Simulation summary

Ca$_3$Mg$_2$Ge$_4$ in C2/m, monoclinic was studied in WC, where its volume equals 23 Å³/atom.
Within PET-OMAD-S (machine-learned potential), Ca2Ir2Al in Immm is found to have a volume of 20 Å³/atom.
Within vdW-DF2, BaSnO$_3$ in R-3, rhombohedral (at 10 GPa) is found to have a volume of 16 Å³/atom. In experiments on BaSnO3 (Pm-3m) at ambient pressure, the volume is 13.87 Å³/atom (diffraction).
La8Pd2Se2S3O in C2/m (at 4.5 GPa) was studied in DFT-PBEsol, where its volume equals 24 Å³/atom.
Within DFT-r2SCAN, Zr$_5$TaGe$_4$ in P4/m, tetragonal (ε$_{biax}$ = -2% in the (001) plane) is found to have a volume of 18 Å³/atom.
BaLi$_4$As$_2$ in R-3m, rhombohedral was studied in r2SCAN+rVV10, where its volume equals 21 Å³/atom.
TiCl$_2$ in Fmm2, orthorhombic was studied in r2SCAN+rVV10, where its volume equals 19 Å³/atom.
Within DFT-PBEsol, SrCd2F6 in C2/m is found to have a volume of 17 Å³/atom.